DFT results

## TaVO5 (space group Cmmm, #65), with the lattice vectors of TaNbO5
PBEsol results
electronic DOS in a window of about ±0.4 eV centered on the Fermi energy: 0.198 states/eV per atom

## B1 PbS
SevenNet-0 (machine-learned potential) results
volume per atom: 27.1 Å3/atom
expt.: volume = 26.06 Å³/atom (250 K, diffraction)

## GaB3N3Sb (space group Pmm2, #25)
r²SCAN+rVV10 results
electronic DOS in a window of about ±0.2 eV centered on the Fermi energy: 0.125 states/eV per atom

## wurtzite MgO (space group P63mc)
PBEsol results
volume per atom: 11.8 Å3/atom
expt.: MgO (Fm-3m): volume = 9.34 Å³/atom (296 K, diffraction)